[r2SCAN] PbCl4 in I-42m: calculated smallest direct gap = 2.575 eV
[HSE06] monoclinic CsF₆Ge₂Rb in Pm: volume per atom = 22.6 Å³/atom
[PBEsol] monoclinic As₆Cd₂Ge₃Zn in C2: bulk modulus = 62 GPa
[HSE06@PBE] rhombohedral N₂NaTa in R-3m, at a pressure of 10 GPa: calculated smallest direct gap = 3.213 eV
[r2SCAN] CsRb2ReO4 in I-4 (remark: without LO-TO splitting): highest phonon wavenumber at q = 0 (without LO–TO splitting) = 856 cm^-1
[r2SCAN+D3(BJ)] InNbO4 in Pnc2, +2.4% biaxial strain in the (001) plane: volume per atom = 12.3 Å³/atom [measured: unstrained InNbO4 (P2/c): volume = 11.96 Å³/atom (diffraction)]
[r2SCAN+D3(BJ)] hexagonal SeTe₂ in P6₃mc, at a pressure of 3 GPa: calculated smallest direct gap = 0.525 eV
[HSE06] cubic GaMnRh₂ in Fm-3m, ε_[001] = +1.5%, uniaxial: mean density of states in a window of roughly ±0.2 eV centred on EF = 0.263 states/eV per atom, DOS spin polarization near EF = 2.19 %, largest atomic spin magnetic moment = 4.228 Bohr magnetons, E_strain = 1.838 meV/atom, σ (uniaxial, tension positive) = 2.845 GPa